r²SCAN gives rhombohedral MgAl2SnO6 [R3] (+1.5% biaxial strain in the (0001) plane) an ε(0) of 11.3.

GGA-PBEsol gives InScB2N4 [I-42m] (on the lattice of InGaB2N4) an ε(0) of 15.6.

r²SCAN predicts that monoclinic KInS [P2_1/m] (+2% biaxial strain in the (001) plane) has an ε(0) of 13.0.

GGA-PBEsol gives monoclinic BeCdSe2 [Cm] (-0.75% biaxial strain in the (010) plane) an ε(0) of 9.9.

GGA-PBEsol predicts that Zr3TiO8 [P-43m] has an ε(0) of 31.1.

r2SCAN+D3(BJ)-ATM predicts that cubic Sr2AlNbO6 [Fm-3m] has an ε(0) of 24.8. Experimentally, Sr2AlNbO6 (Fm-3m) has a static permittivity of 18.7 (polycrystal, 90 K, capacitance bridge).

GGA-PBEsol predicts that ZnZrF6 [R-3] has an ε(0) of 7.2.

GGA-PBEsol gives α-Zn2V2O7 an ε(0) of 9.9. In experiments on Zn2V2O7 (C2/c), the static permittivity is 9.67 (polycrystal, microwave dielectric measurement).

r²SCAN gives tetragonal BeMgZn2Te4 [P-42m] an ε(0) of 9.4.

r2SCAN+D4 gives rock salt CaO [Fm-3m] an ε(0) of 13.8. In experiments on it, the static permittivity is 11.1 (infrared dielectric response).

r²SCAN predicts that GaBiSbInO6 [R3] (at 2 GPa) has an ε(0) of 18.8.

r²SCAN gives orthorhombic B2S3 [Cmc2_1] (+1% uniaxial strain along [100]) an ε(0) of 7.9.

r²SCAN gives tetragonal KAuC2 [P4/mmm] an ε(0) of 7.5.

r²SCAN gives tetragonal HfTiSi2S8 [I-4m2] (remark: doubtful) an ε(0) of 17.8.

PBEsol+D3(BJ)-ATM gives tetragonal Cu2ZnBr4 [P-42m] (remark: doubtful) an ε(0) of 7.0.

GGA-PBEsol predicts that monoclinic SrCaPb2TeSeS2 [Pm] has an ε(0) of 30.6.